Crystal & Space group & Case & Theory & Remark & Result & measured \\
\hline
In4Al2B2Sb3As5 & P1 & - & r2SCAN meta-GGA & - & energy of formation -0.08 eV per atom & - \\
magnesium silicon arsenide & P3m1, #156 & - & r2SCAN meta-GGA & - & volume 24.0 Å³ per atom & - \\
InGaSbAs & P3m1, #156 & - & DFT (PBEsol) & - & density of states within about 0.2 eV of the Fermi level 0.117 states/eV per atom & - \\
Mo$_2$SSe$_3$ & - & two-dimensional crystal, +1.5% biaxial strain in its plane & DFT (PBE) & - & mean electron mass 0.46 electron masses & - \\
SrZrTe3 & P63/mmc & - & PW91 & doubtful & density of states within about 0.2 eV of the Fermi level 0.429 states/eV per atom & - \\
MnPd$_2$Li & Fm$\bar{3}$m, #225 & on the lattice of MnPd2Sb & DFT (PBEsol) & doubtful & mean Fermi velocity 7.134 10⁵ m/s & - \\
B2 lithium auride & - & - & DFT (PBE) & doubtful & mean Fermi velocity 9.081 10⁵ m/s & - \\
WSiC$_2$ & P3m1, #156 & - & PW91 & - & density of states within about 0.2 eV of the Fermi level 0.359 states/eV per atom & - \\
Co$_2$AgPd & P2/m, #10 & - & WC & - & calculated band gap 0.00 eV & - \\
bismuth ferrite & P4mm, #99 & -1.5% biaxial strain in the (001) plane & rev-vdW-DF2 & - & strain normal to the (001) plane 1.851 % & - \\
rutile-type silica & - & - & HSE06 hybrid DFT & - & calculated smallest direct gap 7.090 eV & optical gap = 8.75 eV (single crystal, 290 K, optical absorption threshold) \\
molybdenum trisulfide & - & two-dimensional crystal, -0.75% uniaxial strain along a shortest lattice vector & DFT (PBE) & - & lattice constant a 4.398 Å; mean distance to the nearest neighbour 2.193 Å; shortest distance from S to its first shell of neighbours 2.113 Å; longest distance from S to its first shell of neighbours 2.842 Å & - \\